Simulation summary

rutile TiO2 in P42/mnm, (110) surface, 6.4 Å film by DFT (r2SCAN) → ionisation energy 7.88 eV; vs lab value: ionisation energy = 8 eV ((110) face)
MoReS3Te in #156, chlorine dopant on a sulfur site (Cl_S) (site 3 of 3), Cl doping level: 8.33% by r2SCAN+rVV10 → near-Fermi-level density of states (DOS, window half-width ≈ 0.4 eV) 0.432 states/eV per atom
Cd4ZnS3Se2 in #160, aluminum dopant on a cadmium site (Al_Cd) (site 2 of 4), Al doping level: 8.33% by hybrid DFT (HSE06) (remark: doubtful) → total magnetization of the cell 0.000 μ_B, maximum spin magnetic moment on a single atom 0.000 μ_B
HfZrTi2S8 in #156, neutral titanium vacancy (V_Ti) (site 2 of 2), 36-atom supercell, referenced to the pure elements by PBE+D3(BJ) → formation enthalpy 5.62 eV
body-centered cubic Na by DFT-PBE → isotropic Poisson ratio (VRH) 0.301; vs lab value: Poisson's ratio = 0.361 (Voigt-Reuss-Hill average of measured elastic constants)
CdZn2O3 in Imm2, Cu substituting for Zn, 1 in 10 by DFT (LDA) → total magnetization of the cell 1.074 μ_B, maximum spin magnetic moment on a single atom 0.541 μ_B
GeSb2Te4, sheet by DFT-PBEsol → conduction band minimum below the vacuum level 4.01 eV
fluorite-type CoSi2 in Fm-3m, (111) surface, 15.4 Å film by DFT-PBE (remark: doubtful: it includes the strain energy of another functional's geometry) → surface formation energy 1.49 J/m²
(11-20)-oriented KO3Br surface in #160, 17.8 Å thick film by r2SCAN+D3(BJ)-ATM → surface formation energy 0.27 J/m²
(001)-oriented B20 MnSi surface in #198, 6.7 Å thick film by DFT-PBEsol → vacuum work function 4.39 eV
Al4Se3S in #156, neutral native aluminum interstitial (Al_i), calculated in a cell of 32 atoms by PBE+D3(BJ) (remark: doubtful) → total magnetization of the cell 0.375 μ_B, maximum spin magnetic moment on a single atom 0.015 μ_B
Sb4SSe2Te3 in #8 by PBE+D3 → atomic volume 29.8 Å³ per atom